Simulation summary

DFT (PBEsol) gives Ba4Sb3 (space group I-43d, #220) (remark: without LO-TO splitting) a top zone-centre optical mode of 103 1/cm.
MACE-MPA-0 (machine-learned potential) predicts that ThIrCd (space group P-62m, #189) (remark: without LO-TO splitting) has a top zone-centre optical mode of 165 1/cm.
SevenNet-0+D3(BJ) (machine-learned potential) gives GaAlAsSb (space group Pmm2) (-1% biaxial strain in the (001) plane) (remark: without LO-TO splitting) a top zone-centre optical mode of 316 1/cm.
MACE-MPA-0 (machine-learned potential) gives NiRhCo2 (space group R-3m, #166) (remark: without LO-TO splitting) a top zone-centre optical mode of 247 1/cm.
rev-vdW-DF2 gives ordered GaTe0.5Se0.5 (space group P63mc, #186) (remark: without LO-TO splitting) a top zone-centre optical mode of 283 1/cm.
DFT (PBE) gives ordered LiCl0.5Br0.5 (space group R-3m, #166) (shear strain of +1.5% between the [1-100] and [0001] directions) (remark: without LO-TO splitting) a top zone-centre optical mode of 369 1/cm.
MACE-MPA-0 (machine-learned potential) predicts that ordered Cd0.2Hg0.8S0.8Te0.2 (space group R3m, #160) (remark: without LO-TO splitting) has a top zone-centre optical mode of 254 1/cm.
r2SCAN meta-GGA predicts that Si2CGe (space group I-42d, #122) ((001) in-plane biaxial strain of +2%) (remark: without LO-TO splitting) has a top zone-centre optical mode of 684 1/cm.
SevenNet-0 (machine-learned potential) gives ordered Ga0.25Al0.75As0.5Sb0.5 (space group P3m1, #156) (remark: without LO-TO splitting) a top zone-centre optical mode of 316 1/cm.
EAM (force field) predicts that Fe2Co3Pd3 (space group P-4m2, #115) (remark: without LO-TO splitting) has a top zone-centre optical mode of 259 1/cm.
PET-OMat-S (machine-learned potential) gives Pb2SnSeTe2 (space group P-3m1, #164) (remark: without LO-TO splitting) a top zone-centre optical mode of 134 1/cm.
DFT-LDA gives WNb (space group Pm-3m, #221) (at p = 16 GPa) (remark: without LO-TO splitting) a top zone-centre optical mode of 261 1/cm.
DFT (PBEsol) predicts that fluorite-type CoSi2 (space group Fm-3m) (+2.4% biaxial strain in the (001) plane) (remark: without LO-TO splitting) has a top zone-centre optical mode of 369 1/cm.
SevenNet-0 (machine-learned potential) gives PbSrNb2O6 (space group P4/mmm, #123) (remark: without LO-TO splitting) a top zone-centre optical mode of 597 1/cm.
r2SCAN meta-GGA gives Sc2YGaN4 (space group Pmmm, #47) (remark: without LO-TO splitting) a top zone-centre optical mode of 624 1/cm.
DFT (PBEsol) predicts that YAl3Ga2N6 (space group P3m1, #156) (remark: without LO-TO splitting) has a top zone-centre optical mode of 740 1/cm.
r2SCAN meta-GGA gives magnesium metasilicate (MgSiO3) (space group R32, #155) (remark: without LO-TO splitting) a top zone-centre optical mode of 843 1/cm. Experiment gives MgSiO3 (R-3) a highest zone-centre phonon of 802 cm⁻¹ (powder, 293 K, Raman spectroscopy).
DFT (PBE) predicts that smithsonite (zinc carbonate) (remark: without LO-TO splitting) has a top zone-centre optical mode of 1370 1/cm. In experiments on ZnCO3 (R-3c), the highest zone-centre phonon is 1408 cm⁻¹ (powder, Raman).
SevenNet-l3i5 (machine-learned potential) gives Pb2GaNbO6 (space group P4/mmm) (remark: without LO-TO splitting) a top zone-centre optical mode of 698 1/cm.
PET-OMAD-S+D3(BJ) (machine-learned potential) predicts that 2H delafossite copper gallium oxide (remark: without LO-TO splitting) has a top zone-centre optical mode of 764 1/cm. Measurements on CuGaO2 (rhombohedral delafossite, R-3m) find a highest zone-centre phonon of 729 cm⁻¹ (Raman spectroscopy).
MACE-MPA-0 (machine-learned potential) predicts that CdHgSeTe (space group P3m1) (remark: without LO-TO splitting) has a top zone-centre optical mode of 139 1/cm.
SevenNet-l3i5 (machine-learned potential) predicts that CsPbHBr2 (space group P4/mmm, #123) (remark: without LO-TO splitting) has a top zone-centre optical mode of 554 1/cm.
PBE+D3(BJ) gives indium monotelluride (InTe) (space group P63/mmc, #194) (+0.8% uniaxial strain parallel to [11-20]) (remark: without LO-TO splitting) a top zone-centre optical mode of 201 1/cm.
MACE-MPA-0 (machine-learned potential) predicts that ordered SrZr0.5Hf0.5O3 (space group Amm2, #38) (remark: without LO-TO splitting) has a top zone-centre optical mode of 783 1/cm.
PET-OMAD-S+D3(BJ) (machine-learned potential) predicts that ordered In0.75Ga0.25Se0.75S0.25 (space group P3m1, #156) (remark: without LO-TO splitting) has a top zone-centre optical mode of 282 1/cm.
PET-OMat-S (machine-learned potential) gives CoPdSi2 (space group P21, #4) (remark: without LO-TO splitting) a top zone-centre optical mode of 353 1/cm.
PBE+D2 gives Na2HCl (space group R-3m) (remark: without LO-TO splitting) a top zone-centre optical mode of 750 1/cm.
DFT (PBE) predicts that hcp aluminum (remark: without LO-TO splitting) has a top zone-centre optical mode of 315 1/cm.
DFT (PBE) predicts that SrMgTe4 (space group P21/c, #14) (remark: without LO-TO splitting) has a top zone-centre optical mode of 208 1/cm.
PBE+D3(BJ) gives monoclinic InSe (space group C2/m) (+2.25% uniaxial strain along [010]) (remark: without LO-TO splitting) a top zone-centre optical mode of 210 1/cm. Experiment gives unstrained InSe (gamma (layered), R3m) a highest zone-centre phonon of 227 cm⁻¹ (Raman).
rVV10 predicts that titanium(IV) sulfide (TiS2) (space group P63/mmc, #194) (remark: without LO-TO splitting) has a top zone-centre optical mode of 371 1/cm.
DFT (PBEsol) gives B4 magnesia (shear strain of +3% between the [11-20] and [1-100] directions) (remark: without LO-TO splitting) a top zone-centre optical mode of 530 1/cm. Experimentally, unstrained MgO (rocksalt, Fm-3m) has a highest zone-centre phonon of 396.5 cm⁻¹ (single crystal, 295 K, infrared reflectance).